Simulation summary

r2SCAN+U gives BaV4O9 in P2/c a largest atomic moment of 0.78 μB, a magnetisation of 0.00 T and a lead of parallel spins over the best other order of -3 meV per magnetic atom.
r2SCAN gives ordered Fe5Ga0.5Al2.5 in I422 (remark: the magnetic order is undecided) a largest atomic moment of 2.68 μB, a magnetisation of 1.37 T, a size of the spin polarisation at Fermi level of 34 % and a lead of parallel spins over the best other order of 3 meV per magnetic atom.
r2SCAN gives Mn2SiO4 in R-3 a largest atomic moment of 3.96 μB, a magnetisation of 0.00 T and a lead of parallel spins over the best other order of -114 meV per magnetic atom. Measurements on Mn2SiO4 (tephroite, Pnma) find an ordered moment of 4.33 μB (single crystal, for Mn, 20 K, M2 site, antiferromagnetic component, in applied magnetic field, polarized neutron diffraction).
r2SCAN gives MnCo3B4 in Pm a largest atomic moment of 2.19 μB, a magnetisation of 0.42 T, a size of the spin polarisation at Fermi level of 64 % and a lead of parallel spins over the best other order of 12 meV per magnetic atom. In experiments on Co0.75Mn0.25B (alloy, Pnma), the saturation moment per atom is 0.2646 μB (VSM).
r2SCAN predicts that Mn3O2F4 in P42/mnm has a largest atomic moment of 4.18 μB, a magnetisation of 0.00 T and a lead of parallel spins over the best other order of -40 meV per magnetic atom.
r2SCAN+U predicts that Mn3Cr(PO4)4 in P-1 has a largest atomic moment of 3.33 μB, a magnetisation of 0.66 T and a lead of parallel spins over the best other order of 1 meV per magnetic atom.
r2SCAN+U gives RbCrV2O7 in P2/c (remark: the magnetic order is undecided) a largest atomic moment of 2.38 μB, a magnetisation of 0.25 T and a lead of parallel spins over the best other order of 0.0 meV per magnetic atom.
r2SCAN predicts that Sc3Co2ZnIn3 in P-62m has a largest atomic moment of 1.54 μB, a magnetisation of 0.00 T, a size of the spin polarisation at Fermi level of 0.00 % and a lead of parallel spins over the best other order of -10 meV per magnetic atom.